Computed values

boric oxide [Ia-3, cubic], (100) surface plane / r2SCAN / ionization energy: 8.2 eV
Ca2MgN2 [Cmc21, orthorhombic], (130) surface plane / r2SCAN / ionization energy: 3.0 eV
TiSn7O16 [Immm, orthorhombic], (010) surface plane / r2SCAN / ionization energy: 7.7 eV
orthorhombic cesium tin tribromide [Pnma, orthorhombic], (100) surface plane / r2SCAN+rVV10 / ionization energy: 5.3 eV; vs lab value: CsSnBr3 (cubic perovskite, Pm-3m): ionisation energy 5.82 eV (film, UPS with fitted band onset)
cuprous sulfide [P-31c, trigonal], (20-21) surface plane / r2SCAN / ionization energy: 4.8 eV
BSF [P-3m1, trigonal], (0001) surface plane / r2SCAN+rVV10 / ionization energy: 8.7 eV
Sr4Zn3Si3O13 [P-43n, cubic], (110) surface plane / r2SCAN / ionization energy: 4.5 eV
K3Ni2TaO6 [C2/m, monoclinic], (131) surface plane / r2SCAN+U / ionization energy: 3.5 eV
MgZn2Cl6 [P-31m, trigonal], (0001) surface plane / r2SCAN+rVV10 / ionization energy: 8.2 eV
Zr2TiN4 [P2/m], (111) surface / r2SCAN / ionization energy: 4.3 eV
NiScAlO4 [P4122, tetragonal], (110) surface plane / r2SCAN+U / ionization energy: 5.2 eV
orthorhombic beryllium silicon nitride, (110) surface plane / r2SCAN / ionization energy: 5.5 eV
AlVO4 [Cmcm], (011) surface / r2SCAN+rVV10 / ionization energy: 8.2 eV
BaHfV2O8 [C2/m], (101) surface / r2SCAN / ionization energy: 7.1 eV
sulvanite (Cu3VS4), (100) surface plane / r2SCAN / ionization energy: 4.5 eV
tetragonal scheelite bismuth orthovanadate, (101) surface plane / r2SCAN / ionization energy: 6.3 eV
ordered Ba0.75Sr0.25O [R-3m, rhombohedral], (01-18) surface plane / r2SCAN / ionization energy: 3.3 eV
K2Ge2O5 [P21/c], (001) surface / r2SCAN / ionization energy: 4.4 eV
strontium orthoborate [R-3c, rhombohedral], (0001) surface plane / r2SCAN / ionization energy: 4.7 eV
CsDyTe2 [R-3m, rhombohedral], (10-14) surface plane / r2SCAN (remark: 4f levels left out) / ionization energy: 4.4 eV
Al2GeS [I-42d, tetragonal], (110) surface plane / r2SCAN / ionization energy: 5.2 eV
Lu2TeSIBr [P21/m, monoclinic], (001) surface plane / r2SCAN / ionization energy: 5.8 eV
Lu2Si4CN6 [P21/c], (010) surface / r2SCAN / ionization energy: 3.9 eV
ordered Sr0.5Ca0.5I2 [P212121, orthorhombic], (101) surface plane / r2SCAN+rVV10 / ionization energy: 6.2 eV
MgCdPN3 [Pna21, orthorhombic], (010) surface plane / r2SCAN / ionization energy: 3.9 eV
Ti3B8O6N8 [P-1], (001) surface / r2SCAN / ionization energy: 5.8 eV
Ba5Nb2O9(O2) [Cmcm, orthorhombic], (001) surface plane / r2SCAN / ionization energy: 2.8 eV
CsMgBi [P4/nmm], (001) surface / r2SCAN+rVV10 / ionization energy: 1.7 eV
BeSnAs2 [Pna21, orthorhombic], (120) surface plane / r2SCAN / ionization energy: 5.0 eV
Y3PON4 [I4/mcm], (101) surface / r2SCAN / ionization energy: 4.6 eV
vanadia [P4/nmm, tetragonal], (001) surface plane / r2SCAN / ionization energy: 7.9 eV
NaAgF4 [I4/mcm], (100) surface / r2SCAN+rVV10 / ionization energy: 9.0 eV